DFT results

compound  space group  system  functional  remark  result  experiment
α-bismuth iron oxide  -  +1.5% (0001) biaxial strain  PW91  -  largest on-site spin moment 3.709 μ_B  unstrained BiFeO3 (perovskite, R3c): ordered moment = 3.7 μB (for Fe, neutron diffraction)
BiCoSbTe<sub>4</sub>  -  freestanding sheet  HSEsol  -  largest on-site spin moment 1.477 μ_B  -
rhombohedral ErLiH₂F₂  R3m, No. 160  pressurized to 8 GPa  DFT-PBEsol  -  largest on-site spin moment 2.694 μ_B  -
BaBi2Ni2O7  R32  -  DFT-r2SCAN  -  largest on-site spin moment 1.840 μ_B  -
LaCo9In2  P4/mbm  -  DFT-PBE  -  largest on-site spin moment 1.470 μ_B  -
Al<sub>2</sub>In<sub>2</sub>O<sub>9</sub>V<sub>2</sub>  Pbam, orthorhombic  -  DFT-r2SCAN  -  largest on-site spin moment 1.020 μ_B  -
Mn<sub>3</sub>TeO<sub>6</sub> (trimanganese tellurate)  R3, rhombohedral  -  LAK  -  largest on-site spin moment 4.503 μ_B  -
S<sub>4</sub>VW  P-6m2, hexagonal  -  HSEsol  -  largest on-site spin moment 0.964 μ_B  -
MnO<sub>7</sub>Sb<sub>2</sub>Zn  C2, monoclinic  under uniaxial strain of +1.6% in the [010] direction  DFT (LDA)  -  largest on-site spin moment 4.657 μ_B; E<sub>strain</sub> 0.335 meV/atom; axial stress under uniaxial loading (tensile positive) 0.527 GPa  -
CrInNa<sub>2</sub>O<sub>4</sub>  C2/m, monoclinic  (001) biaxial strain, ε<sub>∥</sub> = +1.5%, ε<sub>⊥</sub> = 0  DFT-PBE  -  largest on-site spin moment 2.855 μ_B; E<sub>strain</sub> 3.512 meV/atom; average in-plane stress (σ<sub>xx</sub> + σ<sub>yy</sub>)/2 (tensile > 0) 3.429 GPa  -
FeGaO<sub>3</sub>  R3c, rhombohedral  at the lattice parameters of InFeO<sub>3</sub>  DFT-PBEsol  -  largest on-site spin moment 4.010 μ_B  unstrained FeGaO3 (Pc2_1n, Pna21): ordered moment = 3.9 μB (for Fe, Fe1 site)
NiSnNb2O8  C2/m  on the lattice of NiSnV2O8  DFT-PBE  -  largest on-site spin moment 1.555 μ_B  -
La2TiVO6  Fm-3m  -  DFT-HSE06  -  largest on-site spin moment 1.692 μ_B  -
grattarolaite (Fe3PO7)  R3m  -2.25% biaxial strain in the (0001) plane, other dimensions held  HSEsol  not the ground state  largest on-site spin moment 3.924 μ_B  unstrained Fe3PO7 (rhombohedral, non-centrosymmetric, R3m): ordered moment = 4.3 μB (powder, for Fe)
O<sub>6</sub>TeV<sub>2</sub>  P4<sub>2</sub>/mnm, tetragonal  -  DFT-r2SCAN  -  largest on-site spin moment 1.730 μ_B  -
AgF<sub>10</sub>V<sub>3</sub>  Fdd2, orthorhombic  -  PBE+U  -  largest on-site spin moment 1.910 μ_B  -
MnFeP2Se6  -  sheet, on the lattice of MnFeP2S6  DFT-PBEsol  -  largest on-site spin moment 3.887 μ_B  -
Cr4S3Se3  R3  +0.8% uniaxial strain along [0001]  LAK  -  largest on-site spin moment 2.982 μ_B  -
Bi₂FeAlO₆ (bismuth iron aluminum oxide)  R3  -  PBE+U  not the ground state  largest on-site spin moment 4.349 μ_B  -
ordered Ba<sub>0.5</sub>Sr<sub>0.5</sub>Mn<sub>2</sub>O<sub>4</sub>  Immm, orthorhombic  -  DFT-r2SCAN  -  largest on-site spin moment 3.550 μ_B  -
Cs2Fe2As2O9  P-1  -  DFT-r2SCAN  -  largest on-site spin moment 3.960 μ_B  -
Bi<sub>2</sub>FeO<sub>6</sub>Y  R3, rhombohedral  -  DFT-PBEsol  -  largest on-site spin moment 3.912 μ_B  -
RbYCr2O6  P4/mmm  spins alternating (100) planes  DFT-PBE  -  largest on-site spin moment 1.526 μ_B; E − E(FM start) -37.06 meV per Cr atom  -
PbS<sub>3</sub>V  P6<sub>3</sub>/mmc, hexagonal  -  DFT-HSE06  -  largest on-site spin moment 1.447 μ_B  -